First-principles data

When half-Heusler ScNiSb is calculated with PET-OMAD-S (machine-learned potential), the volume per atom is 18.3 Å³ per atom.

In the lab, Sn (I41/amd) shows a volume of 27.06 Å³/atom (298 K, diffraction). When Sn [P63/mmc, hexagonal] is calculated with PET-MAD-S 1.6 (machine-learned potential), the volume per atom is 35.6 Å³ per atom.

We ran SevenNet-0 (machine-learned potential) on TiRuO4 [P-421m, tetragonal] (-1% uniaxial strain along [001]) and found that its volume per atom is 10.9 Å³ per atom.

Measurements on unstrained ZnAl2O4 (Fd-3m) find a volume of 9.44 Å³/atom (diffraction). We ran rigid-ion Morse (force field) on ZnAl2O4 spinel [Fd-3m, cubic] (+2.25% uniaxial strain along [111]) and found that its volume per atom is 9.4 Å³ per atom.

We ran DFT (PBEsol) on Ta2Cr3NbC6 [Pmmm, orthorhombic] (+1.5% uniaxial strain along [010]) and found that its volume per atom is 10.1 Å³ per atom.

As measured, SbO2 (Pna21) has a volume of 12.83 Å³/atom (diffraction). When SbO2 [P42/mnm, tetragonal] is calculated with r2SCAN meta-GGA, the volume per atom is 13.5 Å³ per atom.

Experiment gives CrTe (P63/mmc) a volume of 21.31 Å³/atom (diffraction). When NiAs-type CrTe is calculated with CHGNet 0.3.0 (machine-learned potential), the volume per atom is 23.2 Å³ per atom.

We ran DFT (PBEsol) on YSc4N5 [I4/m, tetragonal] (-1% biaxial strain in the (110) plane) and found that its volume per atom is 11.6 Å³ per atom.

We ran DFT (PBEsol) on NaCl-type SnP and found that its volume per atom is 21.0 Å³ per atom.

We ran DFT (PBE) on CuTaCo2 [P4/mmm, tetragonal] and found that its volume per atom is 12.7 Å³ per atom.

We ran DFT (PBE) on MoSiC2 [R3m, rhombohedral] (+1.2% biaxial strain in the (10-10) plane) and found that its volume per atom is 11.9 Å³ per atom.

When MgZn2O3 [C2/m, monoclinic] (+0.8% uniaxial strain along [100]) is calculated with DFT (PBEsol), the volume per atom is 9.7 Å³ per atom.

When Ba4Cu2P3Cl3 [C2/m, monoclinic] is calculated with DFT (PBEsol), the volume per atom is 28.5 Å³ per atom.

In the lab, TiO2 (I41/amd) shows a volume of 11.35 Å³/atom (298 K, diffraction). When anatase TiO2 [I41/amd] is calculated with DFT (PBE), the volume per atom is 11.7 Å³ per atom.

We ran DFT (PBE) on Bi2RuAlO6 [I4/m, tetragonal] and found that its volume per atom is 11.8 Å³ per atom.

We ran DFT (PBE) on Sn2GeSeTe2 [P-3m1, trigonal] (-1.6% biaxial strain in the (0001) plane) and found that its volume per atom is 29.1 Å³ per atom.

Experimentally, BN (F-43m) has a volume of 5.91 Å³/atom (diffraction). We ran PET-OMAD-S+D3(BJ) (machine-learned potential) on wurtzite BN and found that its volume per atom is 5.8 Å³ per atom.

Measurements on AgInSe2 (I-42d) find a volume of 27.27 Å³/atom (diffraction). When AgInSe2 [P4/mmm, tetragonal] is calculated with DFT-LDA, the volume per atom is 21.3 Å³ per atom.

When ZrTiO4 [P2/c, monoclinic] (+1% biaxial strain in the (010) plane) is calculated with DFT (PBE), the volume per atom is 13.2 Å³ per atom.

When Al5GaP6 [P31m] (+1.6% biaxial strain in the (0001) plane) is calculated with DFT (PBEsol), the volume per atom is 21.0 Å³ per atom.

Experiment gives BiSe (Fm-3m) a volume of 26.87 Å³/atom (diffraction). We ran r2SCAN+D4 on nevskite (BiSe) and found that its volume per atom is 30.1 Å³ per atom.

We ran DFT (PBE) on Cd3BiO8 [R-3m, rhombohedral] and found that its volume per atom is 18.0 Å³ per atom.

When Nb8Ni2GaSi [P422, tetragonal] is calculated with DFT (PBEsol), the volume per atom is 15.8 Å³ per atom.

We ran DFT (PBEsol) on Na3SbS3 [R3c] and found that its volume per atom is 22.3 Å³ per atom.